formula, symmetry, case, functional, atomic volume [Å³/atom], observed
rock-salt lead selenide, -, at 6 GPa, PBEsol, 26, PbSe (Fm-3m) at ambient pressure: volume = 28.71 Å³/atom (diffraction)
La₂AsTe, R3m, -, SevenNet-0 (machine-learned potential), 33, -